First-principles data

## cubic perovskite strontium zirconium oxide
DFT-PBE results
bulk elastic modulus: 153 GPa
measured: SrZrO3 (Pnma): bulk modulus = 157 GPa (powder, quoted from McKnight et al. and Knight and Bull)

## MgZnSSe (P3m1), +1% equibiaxial strain in (0001)
DFT (r2SCAN) results
cell volume per atom: 23.0 Å3/atom

## CdHgTe2 (P-4m2)
PET-OMat-S (machine-learned potential) results
Voigt–Reuss–Hill shear modulus: 13.28 GPa
VRH Young's modulus: 35.12 GPa
elastic stiffness coefficient c11: 55.20 GPa
elastic stiffness coefficient c12: 16.07 GPa
elastic stiffness coefficient c13: 27.72 GPa
elastic stiffness coefficient c33: 42.70 GPa

## Nb (columbium) (Im3̄m)
DFT (LDA) results
cell volume per atom: 17.2 Å3/atom
measured: volume = 18.07 Å³/atom (diffraction)

## Ba₄Co₆SeO₁₆ (Fmm2)
PBE+U results
cell volume per atom: 18.3 Å3/atom

## In2Ga3AlP6 (Cm)
PET-OMAD-S (machine-learned potential) results
ΔHf: -0.14 eV atom⁻¹

## CaF2-type PtGa₂, +1.6% equibiaxial strain in (001)
vdW-DF-cx results
mean density of states in a window of roughly ±0.2 eV centred on EF: 0.421 states/eV per atom
average Fermi velocity: 9.792 10⁵ m/s
elastic strain energy: 2.226 meV/atom
average in-plane normal stress (+ tensile, − compressive): 1.525 GPa

## SnO₂ (tin(IV) oxide) (I4̄2d)
DFT-PBEsol results
cell volume per atom: 22.0 Å3/atom
measured: SnO2 (P42/mnm): volume = 11.91 Å³/atom (diffraction)